* LiFeF4 in Cmmm: r2SCAN+U volume 10.8 Å³ per atom
* K2AgIO6 in Cmmm: DFT (r2SCAN) magnetic moment 0.00 μB per atom
* indium(III) telluride in Cc: mBJ calculated excess of the least direct gap over the band gap in mBJ 0.00 eV
* α-quartz germanium dioxide, no spin: DFT (r2SCAN) density 4.26 g/cm³, cohesive energy 4.95 eV/atom; vs expt.: GeO2 (hexagonal, P3121): density = 4.25 g/cm³ (298 K), cohesive energy = 4.9094 eV per atom (0 K)
* BaMn2P2 in I4/mmm: r2SCAN+rVV10 calculated band gap 0.40 eV
* AgVP2Se6 in P1: r2SCAN+rVV10 formation energy -0.38 eV per atom
* FeScSbO6 in P-31c: DFT (PBE) formation energy -1.88 eV per atom
* selenium in R-3: r2SCAN+D3 volume 27.4 Å³ per atom; vs expt.: volume = 27.51 Å³/atom (diffraction)
* KCuAu2S2 in P2/c: DFT (r2SCAN) magnetic moment 0.00 μB per atom
* CaTiVO5 in Pmn2_1: DFT (r2SCAN) magnetic moment 0.00 μB per atom
* MgNiGa2 in Cmcm: DFT (r2SCAN) volume 15.2 Å³ per atom
* NbVF6 in Fm-3m: DFT (r2SCAN) calculated least direct gap 0.57 eV